V2Pt3 in No. 139 / MEAM (force field) / volume: 14.3 Å³/atom
PrMn2Ge2 in I4/mmm / PET-OMat-S (machine-learned potential) / volume: 17.9 Å³/atom
MnIr2Al3 in P4/mmm / SevenNet-l3i5 (machine-learned potential) / volume: 13.5 Å³/atom
Zr3AlN in No. 63 / r2SCAN+D3(BJ)-ATM / volume: 17.3 Å³/atom
CoI2O6 in No. 4 / HSE06 / volume: 15.2 Å³/atom
Al2SnBr6 in No. 146 / PET-OMAD-S+D3(BJ) (machine-learned potential) / volume: 29.8 Å³/atom
LaYBi in No. 139 / r²SCAN / volume: 31.1 Å³/atom
Rb2KRhCl6 in No. 164 / PET-OMat-S+D3(BJ) (machine-learned potential) / volume: 31.9 Å³/atom
Sn6S5 in No. 12 / PBEsol / volume: 23.6 Å³/atom
Mg2GeSiAs4 in I-4 / MACE-MPA-0+D3(BJ) (machine-learned potential) / volume: 23.9 Å³/atom
GdFeC2 in No. 38 / MACE-MPA-0 (machine-learned potential) / volume: 12.5 Å³/atom
Ni5SnSe2 in No. 139 / LDA / volume: 14.4 Å³/atom
Si4C3Sn in No. 160 / r²SCAN / volume: 13.8 Å³/atom
LaAg3Zn2 in No. 194 / PET-OMAD-S (machine-learned potential) / volume: 19.5 Å³/atom
Ba6NiCu in P-31c / r²SCAN / volume: 50.3 Å³/atom
Zn2In2S5 in No. 160 / vdW-DF-cx / volume: 22.3 Å³/atom; vs measured: volume 22.00 Å³/atom (diffraction)
Hf3Zr2S2Se8 in No. 8 / r2SCAN+D3(BJ) / volume: 24.8 Å³/atom
Y2ScIrGa3Ge2 in No. 38 / N12 / volume: 18.1 Å³/atom
Fe4ZnGa in No. 12 / PBEsol / volume: 11.7 Å³/atom
VAu in No. 11 / PBEsol+D3(BJ)-ATM / volume: 14.7 Å³/atom
MnSn4Te5 in No. 79 / PBEsol / volume: 29.6 Å³/atom
Sb4Se3Te3 in No. 71 / PBEsol / volume: 27.9 Å³/atom
Hg6Te5Se in No. 6 / r²SCAN / volume: 34.6 Å³/atom
Sc3Bi2Te in No. 15 / r²SCAN / volume: 26.7 Å³/atom
TiV3N4 in No. 221 / LDA / volume: 8.5 Å³/atom
CsKNaP in P-3m1 / PET-OMat-S (machine-learned potential) (remark: doubtful: it relaxed to a cell whose proportions differ from the given one's by over 8%) / volume: 39.1 Å³/atom
Ta6Ru5Rh in No. 12 / r²SCAN / volume: 15.7 Å³/atom
Mg4Pd5Cu in No. 123 / MACE-MPA-0 (machine-learned potential) / volume: 15.5 Å³/atom
Mg2PtAg3 in No. 10 / MACE-MPA-0 (machine-learned potential) / volume: 17.6 Å³/atom
Mg2GeO4 in Pbam / rigid-ion Morse (force field) / volume: 9.9 Å³/atom; vs measured: Mg2GeO4 (Fd-3m): volume 10.01 Å³/atom (diffraction)
Ca2ZrSnP3N in No. 6 / MACE-MPA-0 (machine-learned potential) / volume: 20.3 Å³/atom
MoPt2Ag in P4/mmm / PBEsol / volume: 15.3 Å³/atom